DFT results

* PbHg2SSe2 (Cmc21): DFT-PBEsol (remark: without LO-TO splitting) ω$_{max}$(Γ) 251 cm-1
* K$_{2}$ScH$_{5}$ (P4/mmm): PET-OMat-S (machine-learned potential) (remark: without LO-TO splitting) ω$_{max}$(Γ) 1558 cm-1
* Ag$_{2}$Cu$_{7}$ (Immm): MACE-MPA-0 (machine-learned potential) (remark: without LO-TO splitting) ω$_{max}$(Γ) 232 cm-1
* Mg$_{4}$IrCu$_{3}$ (P4/mmm): DFT-HSE06 (remark: without LO-TO splitting) ω$_{max}$(Γ) 323 cm-1
* Co$_{3}$Pt$_{2}$ (P$\bar{3}$m1): PET-OMat-S (machine-learned potential) (remark: without LO-TO splitting) ω$_{max}$(Γ) 278 cm-1
* Pu (Fddd), (010) plane strained biaxially by +2.4%: MACE-MPA-0 (machine-learned potential) (remark: without LO-TO splitting) ω$_{max}$(Γ) 154 cm-1
* LuOH (F$\bar{4}$3m): DFT-r2SCAN (remark: without LO-TO splitting) ω$_{max}$(Γ) 1145 cm-1
* AuIn$_{3}$As$_{2}$Se$_{2}$ (P$\bar{4}$m2): SG4 (remark: without LO-TO splitting) ω$_{max}$(Γ) 217 cm-1
* Na2Li2CaBi2 (R-3m): DFT-PBEsol (remark: without LO-TO splitting) ω$_{max}$(Γ) 337 cm-1
* SrHg$_{2}$P$_{2}$ (P$\bar{3}$m1): DFT-PBEsol (remark: without LO-TO splitting) ω$_{max}$(Γ) 227 cm-1
* Na$_{2}$FeC$_{5}$N$_{6}$H$_{4}$O$_{3}$ (Pnnm), -3% equibiaxial strain in (001), other strain components zero: DFT-r2SCAN (remark: without LO-TO splitting) ω$_{max}$(Γ) 3794 cm-1; vs expt.: unstrained Na2FeC5N6H4O3 (Pnnm): highest zone-centre phonon = 3630 cm⁻¹ (FTIR)
* Ac$_{2}$SeTeBr$_{2}$ (P$\bar{3}$m1): DFT-PBEsol (remark: without LO-TO splitting) ω$_{max}$(Γ) 185 cm-1
* LaIrC$_{2}$ (P4$_{1}$): PET-OMat-S (machine-learned potential) (remark: without LO-TO splitting) ω$_{max}$(Γ) 1303 cm-1
* Ba2GaO4 (I4/mmm): DFT-HSE06 (remark: without LO-TO splitting) ω$_{max}$(Γ) 482 cm-1
* La3TaSe7 (Cmcm): SevenNet-l3i5 (machine-learned potential) (remark: without LO-TO splitting) ω$_{max}$(Γ) 243 cm-1
* Mg$_{2}$Cd$_{3}$SSe$_{4}$ (Imm2): PET-MAD-S 1.6+D3(BJ) (machine-learned potential) (remark: without LO-TO splitting) ω$_{max}$(Γ) 317 cm-1
* BeO (P42/mnm), +1% biaxial strain in the (001) plane, other dimensions held: Tersoff (force field) (remark: without LO-TO splitting) ω$_{max}$(Γ) 1254 cm-1; vs expt.: unstrained BeO (bromellite, P63mc): highest zone-centre phonon = 1097 cm⁻¹ (Raman)
* cubic LaAlO$_{3}$: DFT-r2SCAN (remark: without LO-TO splitting) ω$_{max}$(Γ) 673 cm-1
* In$_{4}$B$_{3}$P$_{7}$ (Imm2): PET-MAD-S 1.6 (machine-learned potential) (remark: without LO-TO splitting) ω$_{max}$(Γ) 649 cm-1
* ZrTlAl$_{2}$ (P4/mmm): vdW-DF2 (remark: without LO-TO splitting) ω$_{max}$(Γ) 226 cm-1
* InAl3P4 (Amm2), -1% biaxial strain in the (100) plane: DFT-PBEsol (remark: without LO-TO splitting) ω$_{max}$(Γ) 441 cm-1
* TiNi$_{3}$ (Pmmn): PET-OMat-S (machine-learned potential) (remark: without LO-TO splitting) ω$_{max}$(Γ) 279 cm-1
* La2AgPb (Fm-3m): DFT-HSE06 (remark: without LO-TO splitting) ω$_{max}$(Γ) 115 cm-1
* Pt$_{2}$PN$_{3}$ (P2$_{1}$): PET-MAD-S 1.6 (machine-learned potential) (remark: without LO-TO splitting) ω$_{max}$(Γ) 886 cm-1
* Be$_{2}$Cd$_{2}$Se$_{3}$Te (C2): DFT-PBEsol (remark: without LO-TO splitting) ω$_{max}$(Γ) 493 cm-1
* Ta$_{2}$Zn$_{3}$Al$_{3}$ (Pmmm): PET-OMat-S (machine-learned potential) (remark: without LO-TO splitting) ω$_{max}$(Γ) 334 cm-1
* BaMg$_{2}$AgSi (I4mm): PET-OMAD-S (machine-learned potential) (remark: without LO-TO splitting) ω$_{max}$(Γ) 269 cm-1
* NbMoN$_{2}$ (P$\bar{6}$m2): DFT-PBEsol (remark: without LO-TO splitting) ω$_{max}$(Γ) 583 cm-1
* HfZrFe4 (P-3m1): DFT-PBEsol (remark: without LO-TO splitting) ω$_{max}$(Γ) 341 cm-1
* ZrNi$_{2}$Ge$_{3}$ (I4/mmm): PET-OMat-S (machine-learned potential) (remark: without LO-TO splitting) ω$_{max}$(Γ) 334 cm-1
* CrPt$_{5}$As (P4/mmm): PET-OMat-S (machine-learned potential) (remark: without LO-TO splitting) ω$_{max}$(Γ) 232 cm-1
* NbIr$_{2}$Co (Amm2): PET-OMat-S (machine-learned potential) (remark: without LO-TO splitting) ω$_{max}$(Γ) 224 cm-1